MgHf2Ti in P4/mmm; HISS+SOC; volume: 21.4 Å^3/atom
ordered WS1.5Te0.5 in Pm; r²SCAN+rVV10 (remark: doubtful: it includes the strain energy of another functional's geometry); formation enthalpy: -0.72 eV per atom
ordered Sn0.1875Si0.3125Ge0.5 in R3m; DFT-r2SCAN; length of lattice vector a: 4.072 angstrom; cell length c: 80.12 angstrom; mass density: 4.667 g cm⁻³; ⟨dNN⟩: 2.439 angstrom
Cu4SnSiS6 in Cm; MS0; calculated electronic band gap: 0.47 eV [measured: Cu2Sn0.5Si0.5S3 (alloy, Cc): band gap 1.4 eV]
HfAuAl in P-6m2; DFT-HSE06; density of states within about 0.2 eV of the Fermi energy: 0.348 states/eV per atom; mean Fermi speed: 7.001 10⁵ m/s; energy relative to the F-43m phase: -9.34 meV per atom
LaCuIn in P6_3/mmc; DFT-HSE06; volume: 25.1 Å^3/atom
CoNiCu in P4mm; DFT-PBEsol; volume: 10.7 Å^3/atom
MgInAlTe4 in I-4, +2% uniaxial strain along [100], other dimensions held; DFT-r2SCAN; calculated electronic band gap: 1.86 eV
Fr2CsH3 in I4/mmm; DFT-r2SCAN; reciprocal of the direction-averaged inverse hole effective mass: 0.663 m0
Al3GaS4Te2 in Cm; DFT-HSE06; calculated minimum direct energy gap: 0.953 eV
CuAl in P4_2/mmc, on the lattice of AgAl; AM05; calculated electronic band gap: 0.00 eV [measured: unstrained CuAl (body-centered orthorhombic): band gap 0 eV (metallic, no gap)]
CdSnO2 in I-42d; r²SCAN+rVV10; density of states within about 0.2 eV of the Fermi energy: 0.150 states/eV per atom
KBa2O6I in Fm-3m; DD-RSH-CAM; calculated electronic band gap: 7.20 eV
Rh4NiRuAl6 in I4/mmm; DFT-PBEsol; formation enthalpy: -0.96 eV per atom
Mg3Ge2CN6 in C2/m; DFT-r2SCAN; reciprocal of the direction-averaged inverse hole effective mass: 0.963 m0
CaCd3 in Pm-3m, on the lattice of CaIn3; MS1; calculated electronic band gap: 0.00 eV